Computed values

We ran PBEsol on zinc-blende ZnO (+2.4% (001) biaxial strain, out-of-plane dimension fixed) (remark: without LO-TO splitting) and found that its highest phonon wavenumber at q = 0 (without LO–TO splitting) is 349 cm⁻¹. In experiments on ZnO (P63mc), the highest zone-centre phonon is 552 cm⁻¹ (the silent B1 mode, at 10 K, by inelastic neutron scattering, on a single crystal).
We ran PET-OMAD-S (machine-learned potential) on rock-salt PbSe [Fm-3m] and found that its longitudinal acoustic velocity (polycrystalline average) is 3.027 km/s, its transverse sound velocity v_t of the polycrystalline aggregate is 1.609 km/s and its Debye temperature (elastic) is 175.4 K. As measured, it has a longitudinal speed of sound of 3200 m/s (300 K, ultrasonic pulse-echo), a transverse speed of sound of 1760 m/s (NaCl type) and a Debye temperature of 141 K (rock-salt).